crystal & space group & measured & functional & volume per atom [Å3/atom] \\
\hline
F$_{7}$SrV & No. 11 & - & r2SCAN & 12.2 \\
CaLa$_{6}$Te$_{8}$ & No. 225 & - & r²SCAN+rVV10 & 35.6 \\
Ga$_{4}$LaZn & No. 191 & - & r2SCAN & 19.6 \\
Ca$_{8}$Ga$_{2}$Sn & No. 12 & - & r2SCAN & 31.5 \\
AgAu$_{2}$Sc & No. 59 & - & r2SCAN & 18.0 \\
InPaTe$_{4}$Tl$_{2}$ & No. 10 & - & r²SCAN+rVV10 & 34.2 \\
C$_{12}$H$_{12}$HgN$_{6}$O$_{8}$ & No. 2 & - & r²SCAN+rVV10 & 9.9 \\
Te$_{3}$Zr$_{2}$ & No. 12 & - & r²SCAN+rVV10 & 28.2 \\
CaO$_{9}$P$_{3}$ & No. 20 & - & r2SCAN & 13.4 \\
C$_{12}$H$_{16}$Br$_{4}$CuN$_{2}$ & No. 2 & - & r²SCAN+rVV10 & 12.2 \\
MgS$_{4}$TbTm & No. 74 & - & r2SCAN & 24.4 \\
AlTe$_{8}$V$_{4}$ & No. 216 & - & r²SCAN+rVV10 & 26.3 \\
AlCoTa & No. 189 & - & r2SCAN & 14.2 \\
K$_{2}$Mg(SO$_{4}$)$_{2}$·6H$_{2}$O & No. 14 & volume 10.65 Å³/atom (diffraction) & r2SCAN & 10.5 \\
GaLa$_{2}$Rh & No. 11 & - & r2SCAN & 26.2 \\
Ag$_{2}$SrZn$_{9}$ & No. 166 & - & r2SCAN & 16.4 \\
Hf$_{4}$RhRu$_{3}$ & No. 139 & - & r2SCAN & 16.9 \\
Cl$_{6}$Cs$_{3}$Sc & No. 15 & Cl6Cs3Sc (Fm-3m): volume 34.44 Å³/atom (293 K, diffraction) & r²SCAN+rVV10 & 32.7 \\
Ta2Ru3Rh3 & Pmmm & - & r2SCAN & 14.4 \\
AuGdLa$_{2}$O$_{6}$ & No. 2 & - & r2SCAN & 15.4 \\
AlBa$_{5}$Ir$_{2}$O$_{11}$ & No. 62 & volume 15.93 Å³/atom (diffraction) & r2SCAN & 15.8 \\
PSbSnZn & No. 24 & - & r²SCAN+rVV10 & 26.5 \\
V3Ga & Cmcm & - & r2SCAN & 13.6 \\
As$_{3}$Y$_{5}$ & No. 193 & - & r2SCAN & 23.9 \\